Calculated properties

| formula | symmetry | system | functional | result | observed |
|---|---|---|---|---|---|
| trigonal In6P3AsSb2 | P3m1, #156 | -1% uniaxial strain parallel to [1-100] | SG4 | total energy per atom referenced to zero strain 0.446 meV per atom; uniaxial stress σ (positive in tension) -0.576 GPa | - |
| orthorhombic GdScO3 | - | -1% uniaxial strain parallel to [001] | MACE-MPA-0 (machine-learned potential) | lowest optical phonon frequency at Γ (imaginary shown as negative) 78.67 1/cm | - |
| ZrTi2Mo | P4/mmm | - | HSE06 hybrid DFT | electronic density of states near the Fermi level (within about 0.2 eV) 1.184 states/eV per atom; mean magnitude of the group velocity on the Fermi surface 3.140 10⁵ m/s | - |
| KAlO2 | P-3m1 | - | WC | calculated band-gap energy 4.53 eV | - |
| orthorhombic CrAu5 | Cmmm, #65 | - | DFT (PBEsol) | heat of formation 0.05 eV atom⁻¹ | - |
| D019 Fe3Sn | - | under +5.4% shear between [11-20] and [0001] | HISS | electronic density of states near the Fermi level (within about 0.2 eV) 0.294 states/eV per atom; spin polarization near the Fermi level -25.09 %; maximum site-projected spin moment 3.127 μ_B; total energy per atom referenced to zero strain -40.57 meV per atom; shearing stress 3.744 GPa | unstrained Fe3Sn (P63/mmc): ordered moment = 2.2 μB (for Fe, saturation magnetisation) |
| trigonal BaMoAsO6 | P312, #149 | - | LAK | maximum site-projected spin moment 0.838 μ_B | - |
| tetragonal BaAg2Sn2 | I4/mmm, #139 | (100) plane strained biaxially by +1.5% | HISS | lowest optical phonon frequency at Γ (imaginary shown as negative) 26.18 1/cm | - |